Simulation summary

- gallium monotelluride (space group R-3m): HSE06 computed direct band gap 1.02 eV; vs experimental value: GaTe (P63/mmc): smallest direct gap = 1.45 eV (film, optical transmission)
- LiGeSbSe3 (space group Pmn21): HSE06 computed direct band gap 0.50 eV, computed E_gap with SO coupling 0.32 eV
- Ca2VO3 (space group C2/m): HSE06 computed direct band gap 3.52 eV, density ρ 4.04 g cm⁻³, E_compound − E_competing phases 28 meV per atom
- thorium brannerite (ThTi2O6): HSE06 computed direct band gap 4.94 eV
- CdIn4Sb4Se (space group R3m): HSE06+D3 computed direct band gap 0.48 eV, computed E_gap with SO coupling 0.22 eV, density ρ 5.84 g cm⁻³, E_compound − E_competing phases 21 meV per atom
- PbMgO3 (space group R-3): HSE06 computed direct band gap 2.62 eV
- FeVSbO6 (space group P42nm): r²SCAN+U computed direct band gap 1.66 eV
- Cu2SiTe3 (space group Cc): HSE06 computed direct band gap 1.00 eV
- Sr2LaTa3O11 (space group Immm): HSE06 computed direct band gap 4.65 eV, computed E_gap with SO coupling 4.49 eV
- Al2Si2O7 (space group C2/c): HSE06 computed direct band gap 7.25 eV
- dipotassium tetrathionate (space group Cc): r²SCAN+rVV10 computed direct band gap 4.06 eV
- lead aluminate (space group Ama2): r²SCAN computed direct band gap 4.47 eV
- hafnium(IV) sulfide (space group R-3m): HSE06 computed direct band gap 2.71 eV, computed E_gap with SO coupling 1.88 eV; vs experimental value: HfS2 (P-3m1): band gap = 1.96 eV (indirect)
- NZP-type calcium titanium phosphate: HSE06 computed direct band gap 4.64 eV, density ρ 2.94 g cm⁻³, E_compound − E_competing phases -26 meV per atom
- stillwellite-type strontium borophosphate: HSE06 computed direct band gap 7.46 eV, computed E_gap with SO coupling 7.46 eV
- La2ZnO4 (space group Cmce): HSE06 computed direct band gap 3.53 eV, computed E_gap with SO coupling 3.53 eV, density ρ 6.89 g cm⁻³, E_compound − E_competing phases 91 meV per atom
- KBaBiO4 (space group I4mm): HSE06 computed direct band gap 2.91 eV
- monoclinic germanium monoarsenide: HSE06 computed direct band gap 1.02 eV, computed E_gap with SO coupling 1.01 eV; vs experimental value: band gap = 0.8 eV (monoclinic layered, single crystal, 77 K, scanning tunnelling spectroscopy)
- MgGa3As3Te (space group R3m): HSE06 computed direct band gap 1.13 eV
- MgNi2F6 (space group P-31m): HSE06 computed direct band gap 6.26 eV
- YWN2 (space group P-1): HSE06 computed direct band gap 0.76 eV
- BiAlO4 (space group Cmmm): r²SCAN computed direct band gap 0.44 eV
- Mg2GaSbN4 (space group Pmn21): HSE06 computed direct band gap 2.70 eV, density ρ 4.81 g cm⁻³
- Li2Mg3Cl8 (space group C2/m): HSE06 computed direct band gap 6.94 eV
- Cu2ZnSnSe2S2 (space group Fmm2): HSE06 computed direct band gap 0.83 eV, computed E_gap with SO coupling 0.81 eV
- barium metaantimonate (space group P-31m): HSE06 computed direct band gap 4.90 eV, computed E_gap with SO coupling 4.80 eV
- zinc-blende beryllium polonide: HSE06 computed direct band gap 2.46 eV
- Sr2PtTiO6 (space group I4/m): HSE06 computed direct band gap 2.66 eV, computed E_gap with SO coupling 2.53 eV, density ρ 7.14 g cm⁻³, E_compound − E_competing phases 5 meV per atom
- pyrochlore gadolinium stannate: r²SCAN computed direct band gap 3.61 eV; vs experimental value: band gap = 4.9 eV (experimental value quoted from Pei et al.)
- 10H-zinc monosulfide (space group P63mc): HSE06 computed direct band gap 3.29 eV, density ρ 4.05 g cm⁻³, E_compound − E_competing phases -604 meV per atom; vs experimental value: ZnS (wurtzite, P63mc): density = 4.087 g/cm³ (298 K, artificial, 0.15% Fe total impurity); ZnS (zincblende, F-43m): band gap = 3.54 eV (300 K, direct)
- RbK2ScV2O8 (space group P-3m1): HSE06 computed direct band gap 4.81 eV
- PbLaO2Cl (space group I4mm): HSE06 computed direct band gap 4.43 eV